We ran GGA-PBEsol on CuAlTe2 (Pmn21) and found that its a is 4.273 Å, its lattice constant b is 8.467 Å, its lattice parameter c is 5.982 Å, its density is 5.305 g/cm3 and its average nearest-neighbor distance ⟨dNN⟩ is 2.549 Å. When CuAlTe2 (chalcopyrite, I-42d) is measured, the density is 5.5 g/cm³. When In2STe2 (Imm2) is calculated with WC, the enthalpy of formation is -0.33 eV atom⁻¹. We ran r²SCAN on ordered Ge0.875Si0.125 (P-4m2) (uniaxial [100] strain of -1%) and found that its strain energy per atom is 1.165 meV per atom and its applied uniaxial stress (σ > 0 for tension) is -1.391 GPa. When FePt6Pd (P4/mmm) is calculated with r²SCAN-L, the electronic density of states near the Fermi level (within about 0.2 eV) is 1.015 states/eV per atom, the spin polarization near the Fermi level is -8.16 % and the largest atomic spin magnetic moment is 3.255 μB. When CoAu7 (Fm-3m) is calculated with HSE (remark: not the ground state), the theoretical band gap is 0.00 eV. When Nb2Co4Si3 (P-3m1) is calculated with r²SCAN (remark: doubtful: a missing or small moment may come from starting with too little spin, or none; without LO-TO splitting), the highest optical phonon frequency at Γ is 378 1/cm. When ordered CaSrSi0.5Ge0.5 (P-4m2) is calculated with r²SCAN, the enthalpy of formation is -0.58 eV atom⁻¹. When C3H5As3O8 (Cmc21) is calculated with GW (G0W0 from r²SCAN), the theoretical band gap is 4.34 eV. When C3H12AlN (R3m) (2 GPa) is calculated with optB88-vdW (remark: doubtful), the electron effective mass m* is 1.77 m0. We ran GGA-PBEsol on AlB2-type CrB2 (P6/mmm) and found that its electronic density of states near the Fermi level (within about 0.2 eV) is 0.850 states/eV per atom, its average Fermi velocity is 2.663 10⁵ m/s, its spin polarization near the Fermi level is 57.52 % and its largest atomic spin magnetic moment is 0.630 μB. In the lab, CrB2 (P6/mmm) shows an ordered moment of 0.5 μB (hexagonal C32 (AlB2-type), single crystal, for Cr, neutron scattering). When stannite Cu2HgGeS4 (I-42m) (uniaxial [100] strain of -2%) is calculated with PBEsol+SOC (remark: doubtful: the gap is so narrow that the bands may be crossed or inverted), the theoretical smallest direct gap is 0.027 eV. When unstrained Cu2HgGeS4 (high-temperature orthorhombic, Pmn21) is measured, the band gap is 1.6 eV. We ran HSE on In3AuAl3Ge2 (P-62m) (-2.4% biaxial strain in the (10-10) plane) and found that its cell volume per atom is 19.8 A^3/atom.